Simulation summary

* Pd4AgAuSn2 (space group P4/mmm), 1 + 1 superlattice: LDA (remark: doubtful: it includes the strain energy of another functional's geometry) ΔH_f -0.38 eV atom⁻¹
* Y₆Ga₂CN (space group #123), m/n superlattice, m = 1, n = 1: r²SCAN ΔH_f -0.92 eV atom⁻¹
* V3Mo3Sn2 (space group R32), 1 + 1 superlattice: PBEsol+SOC mean density of states in a window of roughly ±0.4 eV centred on E_F 0.599 states/eV per atom
* VNi₃ (space group #59): PET-OMat-S (machine-learned potential) ΔH_f -0.25 eV atom⁻¹
* monoclinic Cu2SiS3 (space group Cc): r²SCAN harmonic average of the effective mass of holes over crystal directions 0.641 mₑ
* Fe₃N (space group #182): r²SCAN calculated band gap 0.00 eV
* V₂InC (space group #194): r²SCAN density 7.159 g/cc, average distance from each atom to its closest neighbor 2.250 Å, a 3.009 Å, unit-cell parameter c 13.54 Å, mean separation ⟨d⟩ between indium and its 12 closest neighbors 2.958 Å
* LiPdAu (space group #74), m/n superlattice, m = 1, n = 1: HSE06 (remark: doubtful: it includes the strain energy of another functional's geometry) ΔH_f -0.35 eV atom⁻¹
* Sr₂BiBr (space group #166): r²SCAN effective mass of electrons 0.21 mₑ
* LaPdGa₂Si (space group #44): r²SCAN average volume per atom 19.0 Å3/atom
* Pb₂H₂O₂ClBr (space group #156): HSE06+BSE median optical excitation energy 5.539 eV
* TaMoMnGe (space group F-43m): PBEsol magnetic moment per atom 0.47 μ_B/atom
* BaAg₂As₂ (space group #139): HSE06 mean density of states in a window of roughly ±0.4 eV centred on E_F 0.256 states/eV per atom
* Nb₅V₅Cr₂ (space group #47), m/n superlattice, m = 1, n = 1: optPBE-vdW (remark: doubtful: it includes the strain energy of another functional's geometry) ΔH_f 0.08 eV atom⁻¹
* Nb₂CoIrSi₂ (space group #115), m/n superlattice, m = 1, n = 1: MS2 (remark: doubtful) effective mass of electrons 0.23 mₑ
* IrSiP (space group #31): r²SCAN G_VRH 139.7 GPa, E_Hill 340.9 GPa, Poisson's ratio from the Hill-averaged bulk and shear moduli 0.220, longitudinal sound velocity v_l (polycrystalline) 6.526 km/s, transverse wave speed c_T in a polycrystalline solid 3.908 km/s, Debye temperature Θ_D from the average sound velocity 519.6 K
* HfFeZn2Ag2 (space group P-4m2), 2 + 2 superlattice: PBEsol magnetic moment per atom 0.28 μ_B/atom
* InGaP2 (space group P3m1), 1 + 1 superlattice: PBEsol average volume per atom 22.7 Å3/atom
* AsTe (space group #225): TM mean density of states in a window of roughly ±0.4 eV centred on E_F 0.505 states/eV per atom
* GeSeS (space group #7), m/n superlattice, m = 1, n = 1: MACE-MPA-0+D3(BJ) (machine-learned potential) average volume per atom 26.0 Å3/atom
* TaNbAs4 (space group P2/c), 2 + 2 superlattice: LAK average volume per atom 18.7 Å3/atom
* 1T-HfTe₂: LDA+SOC mean density of states in a window of roughly ±0.4 eV centred on E_F 0.324 states/eV per atom
* ScAlO₃ (space group #221): PBEsol average volume per atom 9.4 Å3/atom [measured: ScAlO3 (Pnma): volume = 9.30 Å³/atom (293 K, diffraction)]
* Ru₂NiPt₈Au (space group #25), m/n superlattice, m = 2, n = 2: PBEsol density 19.08 g/cc, average distance from each atom to its closest neighbor 2.681 Å, a 2.723 Å, unit-cell parameter b 4.525 Å, unit-cell parameter c 28.52 Å, mean separation ⟨d⟩ between nickel and its 12 closest neighbors 2.705 Å
* Re₂S₂TeSe (space group #44), m/n superlattice, m = 1, n = 1: PET-MAD-S 1.6 (machine-learned potential) Debye temperature Θ_D from the average sound velocity 282.5 K
* Mn₂SSe₂, isolated sheet, bilayer, 180° twist, Se on top of Se: LDA mean density of states in a window of roughly ±0.2 eV centred on E_F 0.816 states/eV per atom, spin polarization ratio near the Fermi energy 17.66 %, maximum site-projected spin moment 3.031 Bohr magnetons, adhesion energy between the two layers 0.187 J m⁻²
* Y3AsTe2 (space group P-3m1): MACE-MPA-0 (machine-learned potential) G_VRH 33.35 GPa, E_Hill 85.22 GPa, c11 109.0 GPa, c12 32.46 GPa, c13 51.40 GPa, c33 86.49 GPa
* CoSi₂ (space group #140): SevenNet-l3i5 (machine-learned potential) ΔH_f -0.34 eV atom⁻¹ [measured: CoSi2 (Fm-3m): formation enthalpy = -24.6 kcal/mol (298 K)]
* MnCo₃Ga₂ (space group #65): SCAN+rVV10 magnetic moment per atom 0.93 μ_B/atom
* Ta₂Co (space group #140): optPBE-vdW calculated band gap 0.00 eV [measured: band gap = 0 eV (C16, a metal, no gap)]
* Mn₂FeNi (space group #65): PBEsol (remark: doubtful) a 4.864 Å, unit-cell parameter b 6.987 Å, unit-cell parameter c 2.435 Å, density 9.007 g/cc, average distance from each atom to its closest neighbor 2.432 Å, mean separation ⟨d⟩ between iron and its 12 closest neighbors 2.446 Å
* davemaoite (CaSiO₃) (space group #221): PBEsol average volume per atom 9.1 Å3/atom [measured: CaSiO3 (P-1): volume = 12.56 Å³/atom (diffraction)]